r²SCAN run on ordered Ta0.2Nb0.8 (R-3m) finished: mean atomic volume = 18.0 Å³/atom
r²SCAN run on Sr2Ge (Fm-3m) finished: mean atomic volume = 37.3 Å³/atom [lab value: Sr2Ge (Pnma): volume = 33.67 Å³/atom (diffraction)]
GGA-PBEsol run on Ti3Mo2Al (P4/mmm) finished: mean atomic volume = 15.6 Å³/atom
PET-OMAD-S (machine-learned potential) run on SrCa2Zn (P4mm) finished: mean atomic volume = 34.3 Å³/atom
GFN1-xTB (tight binding) run on ZrS3 (P21/m), -1% uniaxial strain along [100] (remark: doubtful: it relaxed to a cell whose proportions differ from the given one's by over 8%) finished: mean atomic volume = 18.8 Å³/atom
r²SCAN run on ordered Si0.5Ge0.5 (P4_322) finished: mean atomic volume = 21.3 Å³/atom
GGA-PBEsol run on Mg6HgO7 (R-3m) finished: mean atomic volume = 10.0 Å³/atom
GGA-PBEsol run on Ga3N2Sb (Cm) finished: mean atomic volume = 16.0 Å³/atom
PET-MAD-S 1.6 (machine-learned potential) run on Sc2AlF9 (P-3m1), (0001)-plane biaxial strain: -1.6% finished: mean atomic volume = 14.5 Å³/atom
WC run on elpasolite NaK2AlF6 finished: mean atomic volume = 13.5 Å³/atom [lab value: volume = 13.36 Å³/atom (diffraction)]
r2SCAN+D3(BJ)-ATM run on In6NP2As3 (P3m1), (0001)-plane biaxial strain: +2% finished: mean atomic volume = 25.7 Å³/atom
r²SCAN run on B2 VRu finished: mean atomic volume = 13.4 Å³/atom [lab value: volume = 13.50 Å³/atom (diffraction)]
GGA-PBEsol run on Al5PBi2Sb2 (R3m) finished: mean atomic volume = 28.3 Å³/atom
HSE run on Cu2InN (R-3m) finished: mean atomic volume = 13.9 Å³/atom
GGA-PBEsol run on In2Ga2PAs3 (P3m1), [0001] axis strained uniaxially by +3.6% finished: mean atomic volume = 25.2 Å³/atom
PET-MAD-S 1.6 (machine-learned potential) run on LuTaS4 (C2/c), [001] axis strained uniaxially by +1% finished: mean atomic volume = 21.0 Å³/atom